## monoclinic AgGaTe₃Zn (space group Cm, no. 8), (010) surface plane, 8.7-Å-thick slab
HSE06 results
theoretical Eg (direct): 2.187 eV

## orthorhombic Al₄MoNi₂Ti (space group Pmm2, no. 25), neutral Ni vacancy defect (Vac_Ni) (next to 6 Al, 4 Ni and 2 Ti), periodic cell with 32 atoms
SG4 results
near-Fermi-level density of states (DOS, window half-width ≈ 0.4 eV): 0.666 states/eV per atom

## monoclinic Cl₆MgV₂ (space group C2/m, no. 12), neutral Cl vacancy defect (Va_Cl) (next to 2 Mg and 1 V), 27-atom simulation cell, with respect to the elemental phases
MACE-MPA-0+D3(BJ) (machine-learned potential) results
remark: not the ground state
formation energy E_f: 4.07 eV

## orthorhombic InSnZr (space group Cmcm, no. 63), (001) surface plane, 6.2-Å-thick slab
PBEsol results
near-Fermi-level density of states (DOS, window half-width ≈ 0.2 eV): 0.709 states/eV per atom

## triclinic BaCuO₇P₂ (space group P-1, no. 2)
PBEsol results
theoretical max. energy gap near EF: 3.054 eV
theoretical HOMO-LUMO energy gap ΔEHL: 0.553 eV

## Co2VSi2 (space group I4/mmm)
r2SCAN results
cell volume per atom: 12.1 A^3/atom

## triclinic As₇Ge₄SiZn₄ (space group P1, no. 1), dopant pair: middle
PBEsol results
pair binding energy (negative = bound): 0.049 eV

## A15 GaNb₃ (space group Pm-3n, no. 223)
rSCAN results
cell volume per atom: 17.1 A^3/atom
experiment: volume = 17.21 Å³/atom (diffraction)